According to PET-OMat-S (machine-learned potential), PdLi₂C₂ in P-3m1, No. 164 has a volume per atom of 13.2 A^3/atom.
Measurements on AlF3 (R-3c) find a volume of 10.90 Å³/atom (diffraction). At the GGA-PBEsol level, aluminum fluoride (AlF₃) in Pm-3m, No. 221 shows a volume per atom of 11.7 A^3/atom.
In experiments on unstrained Ge (P43212), the volume is 20.45 Å³/atom (diffraction). At the GFN1-xTB (tight binding) level, germanium-III (uniaxial [110] strain of +2.4%) shows a volume per atom of 22.6 A^3/atom.
According to vdW-DF-cx, ordered Mg₀.₅Zn₀.₅O in P4/mmm, No. 123 (uniaxial [110] strain of -1.6%) has a volume per atom of 9.7 A^3/atom.
According to PET-MAD-S 1.6 (machine-learned potential), MgSrOS in R3m, No. 160 (external pressure of 12 GPa) has a volume per atom of 15.6 A^3/atom.
According to MACE-MPA-0 (machine-learned potential), Sn₂GeSiO₈ in C2, No. 5 (uniaxial [100] strain of +3%) has a volume per atom of 18.5 A^3/atom.
At the GGA-PBE level, SnHfGe₂O₈ in I-4, No. 82 shows a volume per atom of 10.7 A^3/atom.
At the GGA-PBEsol level, Ca₂RbAsSe in I-4m2, No. 119 shows a volume per atom of 38.8 A^3/atom.
According to RPBE, TiW in Pm-3m (+1.2% uniaxial strain along [111]) has a volume per atom of 16.4 A^3/atom.
At the GGA-PBEsol level, AlGaAsSb in Pmm2, No. 25 shows a volume per atom of 25.8 A^3/atom.
At the PET-MAD-S 1.6 (machine-learned potential) level, Cu₂AgNi in I-4m2, No. 119 (uniaxial [110] strain of -1.2%) shows a volume per atom of 12.6 A^3/atom.
According to r²SCAN, zinc blende tin carbide has a volume per atom of 16.1 A^3/atom.
At the optB88-vdW level, Cd₂AsBr in R3m, No. 160 shows a volume per atom of 30.8 A^3/atom.
At the GGA-PBEsol level, ordered Al₀.₇₅In₀.₂₅P in P-43m, No. 215 (biaxial ε∥ = -0.5%, (001) plane) shows a volume per atom of 21.5 A^3/atom.
According to MACE-MPA-0 (machine-learned potential), AlZn₂Zr in P4/mmm, No. 123 has a volume per atom of 16.8 A^3/atom.
At the CHGNet 0.3.0 (machine-learned potential) level, Ti₆CN₅ in P2/m, No. 10 (biaxial ε∥ = +2.4%, (001) plane) shows a volume per atom of 9.9 A^3/atom.
At the GGA-PBE level, Al3GaN4 in Pm shows a volume per atom of 10.9 A^3/atom.
According to SevenNet-0 (machine-learned potential), Ga₂InScO₆ in R3, No. 146 (uniaxial [1-100] strain of -2%) has a volume per atom of 11.2 A^3/atom.
At the GGA-PBEsol level, AlInAsSb in P3m1, No. 156 (biaxial ε∥ = +0.75%, (10-10) plane) shows a volume per atom of 28.9 A^3/atom.
According to SevenNet-0 (machine-learned potential), Sr2ZrNbO6 in P4/mmm has a volume per atom of 14.3 A^3/atom.
Measurements on unstrained AgAl (R-3m) find a volume of 17.18 Å³/atom (diffraction). According to PET-MAD-S 1.6 (machine-learned potential), AgAl in P-6m2 (+1.6% biaxial strain in the (0001) plane) has a volume per atom of 16.8 A^3/atom.
According to GGA-PBEsol, YSc7N8 in P2/m has a volume per atom of 11.5 A^3/atom.
According to LDA, ordered GaSb₀.₇₅P₀.₂₅ in P-43m, No. 215 has a volume per atom of 25.6 A^3/atom.
According to GGA-PBE, Ni₅IrFe₂ in I4/mmm, No. 139 (external pressure of 16 GPa) has a volume per atom of 11.0 A^3/atom.
At the GGA-PBEsol level, Fe2Co2PdNi3 in Pmm2 shows a volume per atom of 11.2 A^3/atom.
According to GGA-PBE, MgZn2O3 in P3m1 (at 12 GPa) has a volume per atom of 11.3 A^3/atom.
In the lab, NiMn (Pm-3m) shows a volume of 13.23 Å³/atom (diffraction). According to GGA-PBE, beta-NiMn has a volume per atom of 12.5 A^3/atom.
At the GGA-PBEsol level, W2AlN3 in Immm shows a volume per atom of 9.4 A^3/atom.
At the GGA-PBEsol level, VTaK₂O₆ in Fm-3m, No. 225 shows a volume per atom of 11.7 A^3/atom.
As measured, unstrained Tl4PbTe3 (I4/mcm) has a volume of 31.96 Å³/atom (diffraction). At the r²SCAN level, Tl4PbTe3 in I4/mcm (+2.25% biaxial strain in the (001) plane) shows a volume per atom of 34.3 A^3/atom.
According to GGA-PBEsol, ordered Ta₀.₂₅Nb₀.₇₅O₂ in C2/m, No. 12 (external pressure of 15 GPa) has a volume per atom of 10.9 A^3/atom.
Experiment gives unstrained TiS3 (P21/m) a volume of 18.12 Å³/atom (293 K, diffraction). At the GFN1-xTB (tight binding) level, TiS3 in P21/m (-0.75% biaxial strain in the (001) plane) shows a volume per atom of 16.0 A^3/atom.